Lattice constant a: calculated and measured

ZrCuSiAs (P4/nmm)
- calculated, r2SCAN: 3.651 Å
- calculated, PBEsol: 3.639 Å
- calculated, PBE: 3.675 Å
- expt.: 3.674 Å

LaIn3 (Pm-3m)
- calculated, r2SCAN: 4.767 Å
- calculated, PBE: 4.796 Å
- calculated, revPBE+D3: 4.707 Å
- calculated, HSE06: 4.767 Å
- calculated, PBEsol: 4.704 Å
- expt.: 4.739 Å
- expt.: 4.732 Å

Ca3Ir4Ge4 (I-43m)
- calculated, r2SCAN: 7.582 Å
- expt.: 7.582 Å (diffraction)
- expt.: 7.57 Å (293 K, powder X-ray diffraction)

RbMoPO5Cl (P4/nmm)
- calculated, r2SCAN: 6.481 Å
- expt.: 6.459 Å (tetragonal, 293 K, single crystal XRD)

Li6NBr3 (Fm-3m)
- calculated, PBE: 9.007 Å
- calculated, PBEsol: 8.879 Å
- expt.: 8.895 Å (diffraction)

HgLi3 (Fm-3m)
- calculated, PBEsol: 6.49 Å
- calculated, PBE: 6.532 Å
- expt.: 6.55 Å (DO_3)
- expt.: 6.561 Å (BiF3 type (D03))
- expt.: 6.597 Å (BiF3 type)

InGaSe2 (I4/mcm)
- calculated, PBEsol: 7.906 Å
- calculated, LDA: 7.782 Å
- expt.: 8.051 Å (X-ray diffraction)

vacancy-ordered double perovskite K2TiCl6 (Fm-3m)
- calculated, PBEsol: 9.716 Å
- calculated, HSE06: 9.961 Å
- calculated, r2SCAN: 9.793 Å
- calculated, PBE: 10.02 Å
- expt.: 9.78 Å (cubic)
- expt.: 9.792 Å (diffraction)

CaMn2Bi2 (P-3m1)
- calculated, r2SCAN: 4.625 Å
- expt.: 4.636 Å (hexagonal Ce2SO2-type, single crystal, x-ray diffraction)

LaCuIn (P-62m)
- calculated, r2SCAN: 7.593 Å
- expt.: 7.55 Å (X-ray diffraction)

MgLa2Cu2 (P4/mbm)
- calculated, PBE: 7.93 Å
- calculated, r2SCAN: 7.974 Å
- expt.: 7.919 Å (Mo2FeB2 type)

α-K2CO3
- calculated, PBE: 5.787 Å
- calculated, r2SCAN: 5.741 Å
- expt.: 5.7 Å (α, 823 K)
- expt.: 5.66 Å (α, 773 K)